{"formula": "PrCoMnSi2", "sg": "I-4m2", "xc": "PBEsol", "cell volume per atom [Å³ per atom]": 14.8}
{"formula": "CaF2-type cobalt disilicide", "xc": "r2SCAN", "cell volume per atom [Å³ per atom]": 12.5, "measured": "volume 12.87 Å³/atom (diffraction)"}
{"formula": "NbPtS2Se2", "sg": "#44", "xc": "PBEsol", "cell volume per atom [Å³ per atom]": 20.3}
{"formula": "Au4PbSiSb4", "sg": "#38", "xc": "PBEsol", "cell volume per atom [Å³ per atom]": 25.0}
{"formula": "W2MoO9", "sg": "P4/mmm", "xc": "PET-OMat-S (machine-learned potential)", "cell volume per atom [Å³ per atom]": 14.2}
{"formula": "SnSiGe2", "sg": "#160", "xc": "GFN1-xTB (tight binding)", "cell volume per atom [Å³ per atom]": 25.5}
{"formula": "LaYRu6Si4", "sg": "#47", "case": "under biaxial strain of -3% in the (010) plane", "xc": "PBEsol", "cell volume per atom [Å³ per atom]": 15.5}
{"formula": "K3B2Nb3O12", "sg": "P31m", "case": "+1.6% biaxial strain in the (0001) plane", "xc": "PBEsol", "cell volume per atom [Å³ per atom]": 13.4, "measured": "unstrained K3B2Nb3O12 (P31m): volume 13.16 Å³/atom (diffraction)"}
{"formula": "TaTi2NbO8", "sg": "#47", "xc": "PBEsol", "remark": "doubtful", "cell volume per atom [Å³ per atom]": 11.1}
{"formula": "Mn2NiCu", "sg": "R3m", "xc": "PBEsol", "cell volume per atom [Å³ per atom]": 10.6}
{"formula": "Pb5S2Se3", "sg": "#166", "xc": "LDA", "cell volume per atom [Å³ per atom]": 27.0}
{"formula": "IrCoGe2", "sg": "P21", "xc": "PET-OMat-S (machine-learned potential)", "cell volume per atom [Å³ per atom]": 14.1}